DFT results

Crystal, Space group, System, Method, Remark, Result, observed
hafnium tantalum niobium carbide (Hf2TaNbC4), #44, -, PBE, -, crystal density 11.91 g cm⁻³; average distance from each atom to its closest neighbor 2.259 Å; unit-cell edge length a 4.556 Å; lattice parameter b 4.556 Å; lattice constant c 18.24 Å, -
yttrium silver titanium oxide (YAgTi2O6), #121, -, MS2, doubtful, electron band mass 1.14 m0, -
InN (indium nitride), -, (10-10)-plane biaxial strain: -2.25%, WC, -, calculated bandgap 0.00 eV, unstrained InN (P63mc): band gap 0.7 eV (photoluminescence)
calcium gallium phosphide (CaGa2P2), #194, -, revPBE, without LO-TO splitting, highest Γ-point phonon frequency 316 cm^-1, -
β-lanthanum, -, -, revTPSS, -, density of states within about 0.2 eV of the Fermi energy 1.776 states/eV per atom; mean Fermi velocity ⟨vF⟩ 4.535 10⁵ m/s; Voigt–Reuss–Hill shear modulus 16.23 GPa; modulus of elasticity (Hill average) 40.66 GPa; c11 41.06 GPa; c12 20.54 GPa, "C11 34.5 GPa (fcc, single crystal, 298 K, metastable fcc phase), C12 20.4 GPa (fcc, single crystal, 298 K, metastable fcc phase); La (dhcp, P63/mmc): shear modulus 14.9 GPa; La (α, hexagonal, P63/mmc): Young's modulus 38.5 GPa"
AuIn3, Pm-3n, -, r2SCAN, -, crystal density 9.490 g cm⁻³; average distance from each atom to its closest neighbor 2.957 Å; unit-cell edge length a 5.744 Å; ⟨d⟩ from the In site to its 14 NNs 3.337 Å, -
lead tin carbide (PbSnC2), #115, -, optB88-vdW, -, lowest q = 0 optical phonon frequency ν_opt (minus sign if imaginary) 103.6 cm^-1, -
TiO (titanium monoxide), #221, -, PBE, -, density of states within about 0.2 eV of the Fermi energy 0.835 states/eV per atom, -
marcasite iron(II) disulfide, -, (001)-plane biaxial strain: +2%, HSE06, -, calculated lowest direct band-gap energy E_dir 2.677 eV, -
CuAu-type GaInAs2, -, "(001) in-plane biaxial strain of +1.5%, no out-of-plane cell relaxation", PET-MAD-S 1.6 (machine-learned potential), -, strain-induced change in total energy 4.496 meV per atom; mean in-plane normal stress in the tension-positive convention 1.820 GPa, -
Ru-Co compound Ru7Co, #38, +0.5% uniaxial deformation along [001], PBEsol, -, calculated bandgap 0.00 eV, -
Ag-Cu-Sn compound AgCu5Sn2, #6, -, PET-MAD-S 1.6 (machine-learned potential), -, bulk modulus 107 GPa, -
4H-silver, -, -, GFN1-xTB (tight binding), -, V/N 18.9 A^3/atom, volume 18.04 Å³/atom (diffraction)
Lu-In-Al compound LuIn2Al, #123, -, PBE, "doubtful: the k-mesh, or the interpolation on it, may be too coarse", density of states within about 0.2 eV of the Fermi energy 0.458 states/eV per atom; mean Fermi velocity ⟨vF⟩ 6.569 10⁵ m/s, -
Fe-Co-Ni compound Fe2CoNi, #25, under +3.6% shear between [001] and [010], EAM (force field), -, strain-induced change in total energy 0.399 meV per atom; σ_shear 0.333 GPa, -
SnMn6GeC2, #123, (001)-plane biaxial strain: -3%, PBEsol, -, magnetization M 0.56 Bohr magnetons per atom, "unstrained MnSn0.166667Ge0.166667C0.333333 (alloy, Pm-3m): saturation moment per atom 0.144 μB (1.8 K, isothermal magnetization M(H))"